Computed values

r²SCAN gives Ta2PtSn3 (P-3m1) a volume of 25 Å³ per atom. r²SCAN predicts that the (10-10) facet of NaRaP (sodium radium phosphide) (P-62m) has a surface energy of 0.6 J/m². r²SCAN gives the Zr-Ti-Nb-Mn compound ZrTi3Nb2Mn12 (P-62m) a formation energy of -0.1 eV per atom. r²SCAN predicts that O6SiZr2 (P2/c) has a theoretical band gap of 4.5 eV. r²SCAN gives CrNSiTh (P4/nmm) (remark: the magnetic order is undecided) a net magnetic moment of 0.8 μB per atom. r²SCAN gives Mn2RuAl2Ge (manganese ruthenium aluminum germanide) (P4/mmm) a net magnetic moment of 0.0 μB per atom. r²SCAN predicts that Rh2Sb (rhodium antimonide) (Pnma) has a volume of 16 Å³ per atom. In the lab, it shows a volume of 15.89 Å³/atom (diffraction). r²SCAN gives CaAu3BiF2 (calcium gold bismuth fluoride) (P-4m2) a volume of 20 Å³ per atom. r²SCAN predicts that V2Cr3Si (vanadium chromium silicide) (P-3m1) (no spin) has a formation energy of -0.1 eV per atom. r²SCAN gives Zr3TaOs3Si2 (zirconium tantalum osmium silicide) (P-62m) an energy above competing phases of 66 meV/atom and a states at Fermi level of 0.62 per eV per atom. r²SCAN predicts that Mg2ZrAu (P42/mmc) has a theoretical band gap of 0.0 eV. r²SCAN predicts that the Ta-Nb-Ir compound Ta3Nb2Ir15 (R-3m) has a bulk modulus of 346 GPa. r²SCAN predicts that Au2Bi2CeEuO12SrY (P1) (remark: the magnetic order is undecided) has a largest atomic moment of 6.00 μB, a magnetisation of 0.24 T and a lead of parallel spins over the best other order of 0.0 meV per magnetic atom. r²SCAN+U gives Ni2ZrO4 (nickel zirconium oxide) (P2/c) a formation energy of -2.3 eV per atom. r²SCAN gives Ba2Fe3IrAs4 (Ibam) a formation energy of -0.7 eV per atom. r²SCAN predicts that B2MgO4 (I422) has a density of 3.18 g/cm³, an energy above competing phases of 225 meV/atom and a cohesive energy of 6.17 eV/atom. r²SCAN predicts that Al3VO7 (aluminum vanadium oxide) (C2) has a formation energy of -3.0 eV per atom. r²SCAN predicts that Ba3MgO4 (barium magnesium oxide) (Pmmm) has a formation energy of -2.7 eV per atom. r²SCAN predicts that the (112) surface of Mn2TiSi (P4/mmm) has a surface energy of 1.8 J/m². r²SCAN+rVV10 predicts that LaThN (P4/nmm) has a formation energy of -1.1 eV per atom. r²SCAN predicts that the (10-12) facet of Ti-Cr-Sn compound TiCrSn4 (P6222) has a surface energy of 0.9 J/m². r²SCAN+rVV10 gives BaSn2Sb2 (Pnma) a bulk modulus of 37 GPa. r²SCAN predicts that CuAgC (copper silver carbide) (P-3) has an energy above competing phases of 53 meV/atom. DD-r²SCANH with spin-orbit coupling predicts that F2Na2OZn (Cmc21) has an excess of the least direct gap over the band gap by DD-r2SCANH of 0.02 eV. r²SCAN gives the (010) facet of NiB (nickel boride) (Cmcm) (no spin) a surface energy of 2.0 J/m². r²SCAN+rVV10 gives InSnSiN3 (Pnma) a net magnetic moment of 0.0 μB per atom. r²SCAN+rVV10 predicts that Ta2Ni5Ir2Se (tantalum nickel iridium selenide) (I4/mmm) has a density of 13.30 g/cm³, an energy above competing phases of 13 meV/atom, a cohesive energy of 6.37 eV/atom and a states at Fermi level of 0.26 per eV per atom. r²SCAN gives the (110) facet of Mn-Fe-Co-Al compound MnFeCo2Al3 (I4mm) a work function of 4.8 eV. r²SCAN with spin-orbit coupling predicts that SrSn2As2 (strontium tin arsenide) (R-3m) has an inversion energy by r2SCAN (negative if inverted) of -0.05 eV. r²SCAN predicts that the Y-Ni-Zn compound YNiZn4 (Cccm) has a density of 7.17 g/cm³, an energy above competing phases of 30 meV/atom, a cohesive energy of 2.80 eV/atom and a states at Fermi level of 0.48 per eV per atom. r²SCAN gives the (20-21) facet of Hf8N7 (hafnium nitride) (P-3m1) a surface energy of 1.9 J/m². r²SCAN+rVV10 predicts that As3Sb (C2/m) has a net magnetic moment of 0.0 μB per atom.